Compound  Symmetry  System  observed  Functional  Volume [Å³/atom]
K2YBiS4  P2/m  -  -  LDA  24.8
Y4In2O  I4/mmm  -  -  HSE  25.2
InGa3NAs3  Pm  biaxially strained by +1% in the (010) plane  -  GGA-PBEsol  20.7
Mn4Al3Si  P4/mmm  -  -  GGA-PBEsol  12.0
InAlGa2As2Sb2  Pm  -  -  LDA  26.3
NiSi2  Cmce  -  NiSi2 (Fm-3m): volume 13.17 Å³/atom (diffraction)  r2SCAN+SOC  12.6
Ba2Sr2Bi2O  I4/mmm  -  -  GGA-PBEsol  33.9
FeV2S6  C2/m  -  -  r2SCAN+D3(BJ)  16.9
InP  P6_3/mmc  P = 2 GPa  InP (F-43m) at ambient pressure: volume 25.03 Å³/atom (diffraction)  HSE12s  20.4
RbLiWO4  I-4  uniaxial strain ε = -1.2% along [001]  -  LDA  17.0
La3CAs  Pm-3m  -  -  MS1  26.4
HfZrPtSe6  P3m1  +1% biaxial strain in the (0001) plane  -  r2SCAN+rVV10  24.4
SrH2PbO2Br2  Cm  -  -  r²SCAN  19.6
Hf2CrIn  P4/mmm  -  -  GGA-PBEsol  18.5
Nb2TiMo3  Cmm2  -  -  GGA-PBEsol  16.1
YAgSeS  P3m1  +0.5% biaxial strain in the (0001) plane  -  r²SCAN  24.9
Ti2PtSi2  Immm  -  -  LDA  14.5
CuGaSTe  I2_12_12_1  -  -  LDA  21.6
Ga2Al3PN4  R3m  -  -  HISS  12.2
CsBiTe2  R3m  -  -  GGA-PBEsol  39.8
W2GaC  R3m  biaxially strained by -1.2% in the (0001) plane  -  rMS-RPBEl  13.0
La2AgAuIn2Ga4  C2  biaxially strained by -1.6% in the (001) plane  -  GGA-PBEsol  21.2
CaMg2Se3  Immm  -  -  GGA-PBEsol  21.9
Ti2As  I4/mmm  -  -  PET-OMat-S (machine-learned potential)  16.1